Calculated properties

| formula | symmetry | case | functional | atomic volume [Å3/atom] | measured |
|---|---|---|---|---|---|
| Sr2RuSnO6 | I4/m, no. 87 | +0.8% biaxial strain in the (001) plane | MACE-MPA-0 (machine-learned potential) | 13.4 | - |
| Ge3SnZr2O9 | Cmmm | at 12 GPa | r²SCAN | 12.7 | - |
| TiGe | F-43m, no. 216 | - | r²SCAN | 24.6 | - |
| LaY5Ta2O14 | C2/m, no. 12 | - | SevenNet-l3i5 (machine-learned potential) | 13.7 | - |
| NbCrN2 | Pmm2, no. 25 | -1.2% uniaxial strain along [001] | CHGNet 0.3.0 (machine-learned potential) | 9.8 | - |
| SnGe9 | Imm2, no. 44 | -1% biaxial strain in the (100) plane | PBE | 24.7 | - |
| delafossite CuAlO2 | R-3m, no. 166 | - | LDA | 9.6 | volume 10.04 Å³/atom (diffraction) |
| FeSi-type OsSi | P213, no. 198 | +1% biaxial strain in the (111) plane | PBE | 13.9 | unstrained OsSi (P213): volume 13.22 Å³/atom (diffraction) |
| ZrNb7N8 | P2/m, no. 10 | - | PET-OMat-S (machine-learned potential) | 11.2 | - |
| TaNb4N5 | C2/m, no. 12 | at 5 GPa | PBEsol | 10.4 | - |
| RuWO5 | Amm2, no. 38 | -0.75% biaxial strain in the (100) plane | PET-OMat-S (machine-learned potential) | 13.2 | - |
| HfZrVN3 | Imm2, no. 44 | - | PBEsol | 10.9 | - |
| VMoN2 | P63/mmc, no. 194 | P-3m1 order with 25% unlike pairs | PBE | 9.5 | - |
| Sr2SnNbO6 | P4/mmm | - | PBEsol | 13.4 | - |
| KCrO2 | C2/m, no. 12 | -1% biaxial strain in the (100) plane | PBEsol | 11.6 | unstrained KCrO2 (R-3m): volume 11.97 Å³/atom (diffraction) |
| Y2BiAlO6 | Fm-3m | - | PBE | 13.5 | - |
| Hf3CN2 | P2/m, no. 10 | +2% biaxial strain in the (100) plane | r²SCAN | 12.1 | - |
| InAlAsSb | Pm, no. 6 | +2.25% uniaxial strain along [100] | r²SCAN | 29.1 | - |
| HfZr4O10 | I4/m, no. 87 | +1.5% biaxial strain in the (001) plane | PET-OMat-S+D3(BJ) (machine-learned potential) | 11.2 | - |
| hexagonal BaCoO3 | - | +1% biaxial strain in the (0001) plane | PET-OMat-S (machine-learned potential) | 13.9 | unstrained BaCoO3 (P-6m2): volume 13.11 Å³/atom (diffraction) |
| SrLiMnAs2 | I-4m2, no. 119 | - | PET-OMat-S (machine-learned potential) | 21.0 | - |
| Sr2MgWO6 | I4/m, no. 87 | - | PBEsol | 12.4 | - |
| calcite LuBO3 | R-3c, no. 167 | +2% biaxial strain in the (0001) plane | PBE+D3(BJ) | 11.6 | unstrained LuBO3 (R-3c): volume 11.31 Å³/atom (diffraction) |
| TiF2Br2 | Cmmm, no. 65 | - | MACE-MPA-0+D3(BJ) (machine-learned potential) | 25.2 | - |